- GaLuO₃ [Cm, no. 8]: DFT-PBEsol atomic volume 12.3 Å³/atom
- Pb2TeSe, sheet: DFT-PBE electron affinity 3.43 eV
- Bi₂O₂BrCl [Imma, no. 74], free-standing 2D crystal, number of layers: 1: PBE+D3(BJ) IP 7.29 eV
- LiOH (anhydrous lithium hydroxide) [P4/nmm, no. 129], Mn_Li center, 1 in every 16 substituted: DFT (LDA) (remark: doubtful) calculated largest spacing between adjacent energy levels near the Fermi level 1.107 eV
- Al2AsP [P3m1], (11-20) surface, 9.8 Å film: DFT-PBE electron affinity 3.99 eV
- PdS₂ (palladium disulfide), free-standing 2D crystal: HSEsol calculated largest spacing between adjacent energy levels near the Fermi level 2.188 eV, calculated gap between the highest occupied and lowest unoccupied levels 2.188 eV
- PdAuSn₈ [C222, no. 21]: DFT-PBE atomic volume 25.7 Å³/atom
- Hf₂TiC₃ [Immm, no. 71], (0 1 0) facet, slab thickness = 9.0 Å: DFT-PBEsol surface energy 1.89 J/m²
- tetragonal diplatinum silicide, (1 0 0) facet, slab thickness = 5.9 Å: DFT-PBEsol vacuum work function 5.10 eV; vs observed: Pt2Si (I4/mmm): work function 5.6 eV (approximate mid-value of reported values)
- NaBaIn₃P₄ [P-43m, no. 215]: DFT-PBE E_f -0.25 eV per atom
- ordered Sn₀.₂₅Ge₀.₇₅ [P-4m2, no. 115]: rVV10 density of states N(E) averaged over approximately EF ± 0.4 eV 0.113 states/eV per atom, ΔH_mix from the Fd-3m end members Ge and Sn 37.70 meV per atom
- ordered Sn₀.₅Si₀.₅ [Pmma, no. 51], (1 0 0) facet, 6.4 Å slab, dangling bonds saturated with H: DFT (LDA) calculated smallest valence-to-conduction band gap at the same k-point 0.195 eV
- ordered Sn₀.₅Si₀.₅O₂ [P2₁, no. 4]: MACE-MPA-0 (machine-learned potential) arithmetic mean of the Voigt and Reuss shear moduli 29.39 GPa, Hill Young's modulus EH 67.26 GPa, highest Gamma-point phonon wavenumber of the calculated cell 1037 cm^-1, VRH Poisson's ratio 0.144, polycrystalline longitudinal elastic wave velocity vl 4.366 km/s, polycrystalline transverse sound velocity 2.815 km/s
- Sc2TaNbO8 [Cm]: rSCAN calculated energy band gap 3.61 eV
- TiV₃Co₃PdSi₄ [Pm, no. 6]: SevenNet-l3i5 (machine-learned potential) arithmetic mean of the Voigt and Reuss shear moduli 62.15 GPa, Hill Young's modulus EH 167.8 GPa, highest Gamma-point phonon wavenumber of the calculated cell 412.1 cm^-1, ΔH_mix relative to TiV₃Co₄Si₄ (Pm) and TiV₃Pd₄Si₄ (Pm) 11.97 meV per atom, VRH Poisson's ratio 0.350, polycrystalline longitudinal elastic wave velocity vl 6.486 km/s
- MgCdZn₂O₄ [Amm2, no. 38]: r2SCAN+D3(BJ)-ATM calculated largest spacing between adjacent energy levels near the Fermi level 1.138 eV, calculated gap between the highest occupied and lowest unoccupied levels 1.138 eV
- Sc [Fm-3m], (111) surface, 8.1 Å film: PET-MAD-S 1.6 (machine-learned potential) surface energy 1.39 J/m²
- ordered Zr₀.₅Ti₀.₅ [P-3m1, no. 164], (10-10) facet, slab thickness = 5.3 Å: DFT-PBEsol vacuum work function 3.85 eV
- low quartz (silicon(IV) oxide), (0001) facet, slab thickness = 10.9 Å: HSE06@PBE calculated smallest valence-to-conduction band gap at the same k-point 5.755 eV; vs observed: bulk SiO2 (P42/mnm): optical gap 8.75 eV (single crystal, 290 K, optical absorption threshold)
- Y₂O₃ (yttrium sesquioxide) [R-3c, no. 167]: SevenNet-l3i5 (machine-learned potential) atomic volume 15.0 Å³/atom; vs observed: Y2O3 (Ia-3): volume 14.87 Å³/atom (diffraction)
- WNbS₂Se₂ [P-6m2, no. 187], V_Se⁰ center, 24-atom supercell: GFN1-xTB (tight binding) density of states N(E) averaged over approximately EF ± 0.4 eV 0.475 states/eV per atom
- Ga₅AlAs₆ [P3m1, no. 156], In_Ga center (site 2 of 5), 1 in every 15 substituted: DFT (LDA) (remark: doubtful: it includes the strain energy of another functional's geometry) substitution energy 0.33 eV
- PbSiC₂ [P3m1, no. 156], V_Si⁰ center (site 2 of 3), 36-atom supercell: WC (remark: doubtful: the moment doesn't fit the electron count, so bands are partly filled on this k-mesh) net spin magnetic moment per cell 0.691 μ_B, maximum local spin moment 0.104 μ_B
- MgZn3O4 [P3m1], neutral Li interstitial, 32-atom cell, from the pure elements: PBE+D3 (remark: doubtful: it includes the strain energy of another functional's geometry) formation enthalpy 0.12 eV